Computed values

With hybrid DFT (HSE06), we obtain for TiZrPb2O6 [#99] a magnetic moment per atom of 0.00 μ_B/atom.

Calculations on PbAuCa2 [#123] with phonons alone in r²SCAN, at 300 K yield a mean free path of conduction electrons at 300 K with the r2SCAN meta-GGA of 11.0 nm.

Calculations on ZnHgPt2 [#123] with DFT-PBEsol yield a minimum eigenvalue of the electron-phonon resistivity tensor ρe-ph at 300 K of 3.17 micro-ohm cm, a resistivity anisotropy ρ_max/ρ_min of 1.59, an electron-phonon resistivity at 77 K in the Ziman approximation of 0.87 micro-ohm cm, a temperature coefficient of the phonon-limited resistivity at 300 K of 0.34 % per K, a Drude relaxation time at 300 K of 24.6 fs and a PBEsol plasma energy of 6.88 eV.

With r²SCAN+rVV10, we obtain for Cs2AlBS4 [P2/c] a calculated smallest direct band-gap energy Eg,dir of 3.72 eV.

With DFT (r2SCAN), we obtain for PdBa2H5 [#107] a V/N of 16.4 Å³ per atom.

With DFT (r2SCAN), we obtain for TiBaO3 [#127] a formation energy of -3.41 eV per atom. In the lab, TiBaO3 (P4mm) shows a formation enthalpy of -1660 kJ/mol (298 K, Barin's thermochemical tables).

With hybrid DFT (HSE06), we obtain for AgLi5As2 [#166] a calculated smallest direct band-gap energy Eg,dir of 1.71 eV, a density of 3.56 g/cm^3 and an energy above the convex hull of competing phases of 36 meV atom⁻¹.

With hybrid DFT (HSE06), we obtain for BiBa2SbO6 [#148] a calculated energy band gap of 2.86 eV.

With hybrid DFT (HSE06), we obtain for TiBa2O4 [#139] a V/N of 15.2 Å³ per atom. In the lab, TiBa2O4 (P21/c) shows a volume of 17.61 Å³/atom (diffraction).

Calculations on Bi2AlNaRb2 [#72] with r²SCAN+rVV10 yield a formation energy of -0.50 eV per atom.

With r²SCAN+U, we obtain for Pr2CoGaO6 [R-3] (remark: 4f moments left out) a magnetic moment per atom of 0.00 μ_B/atom.

With Boltzmann equation in PET-MAD, on a structure that the potential relaxed and DFT didn't, we obtain for MgAl2TiO6 [R3] (temperature: 300) a ratio of coherences' conductivity κC to total lattice thermal conductivity at 300 K (Boltzmann equation, machine-learned force field) of 4 %, a Γ_4ph/Γ_total of heat-carrying modes (300 K, BTE, ML potential) of 3 % and a κ-weighted median phonon MFP (MLIP, BTE, 300 K) of 33.9 nm.

Calculations on WO3 [P63] with DFT (r2SCAN) yield a ferroelectric double-well depth of 17.0 meV atom⁻¹ and a polarization switching barrier of 17.0 meV atom⁻¹.

Calculations on Ir3Ti2Zr3H [#193] with a learned potential, quasi-harmonic to first order, on a structure that the potential relaxed and DFT didn't yield a direction-averaged linear CTE at 300 K (MLIP) of 8.2 ppm/K, an average linear CTE (300–1000 K, MLIP) of 9.0 ppm/K, an average Grüneisen parameter at 300 K from a machine-learning potential of 1.93, a MLIP-predicted isochoric thermal pressure coefficient at 300 K of 4.49 MPa/K, a linear thermal expansion coefficient along the a axis at 300 K from a machine-learning potential of 9.2 ppm/K and a linear thermal expansivity parallel to b at T = 300 K (machine-learned force field) of 9.2 ppm/K.

Calculations on CdNaAs [#62] with r²SCAN+rVV10 yield a V/N of 22.3 Å³ per atom. Measurements on it find a volume of 22.71 Å³/atom (diffraction).

Calculations on AgLuS2 [#62] with an independent-particle absorption spectrum (r²SCAN, shifted to HSE06's gap) yield a double refraction for 589 nm light of 0.103, a refractive index at 589 nm of 2.65 and a calculated optical absorption edge minus bandgap of 0.20 eV.

With r²SCAN+rVV10, we obtain for NbScPb2O6 [#160] a magnetic moment per atom of 0.00 μ_B/atom.

Calculations on GaSr2GeP [#11] with r²SCAN+rVV10 yield a calculated energy band gap of 0.12 eV.

With DFT-PBEsol, we obtain for GaZnYbH [#129] an electrical resistivity of a square nanowire 8 nm wide at 300 K of 22.0 micro-ohm cm.

With hybrid DFT (HSE06), we obtain for VH2BO5 [#2] a calculated energy band gap of 4.45 eV.

Calculations on 1T-RhTe2 [#164] with r²SCAN+rVV10 yield a spin polarization of the current (negative for minority spin) of 0.0 %, an rms group velocity of electrons at the Fermi energy of 7.01 10⁵ m/s, a min. plasma freq. over all directions of 4.31 eV, a ρλ of 12.8 10⁻¹⁶ Ω m², a (ρλ)_min (best transport axis) of 11.0 10⁻¹⁶ Ω m² and a ρ × λ (worst-case axis) of 19.4 10⁻¹⁶ Ω m².

Calculations on Au3Rb4Cl [#229] with r²SCAN+rVV10 yield a calculated Kane energy EP of the lowest direct interband transition of 6.65 eV and a calculated optical absorption edge minus bandgap of 0.04 eV.

Calculations on Na2Si(O2)3 [P321] with DFT (r2SCAN) yield a high-frequency relative permittivity of 2.52, a lowest optical phonon frequency of 28 1/cm, a highest Γ-point phonon frequency including LO–TO splitting of 975 1/cm and an inverse effective dielectric constant (1/ε∞ − 1/ε_0) of 0.248.

With DFT-PBEsol, we obtain for Na2CaC2O6 [#1] a formation energy of -2.03 eV per atom.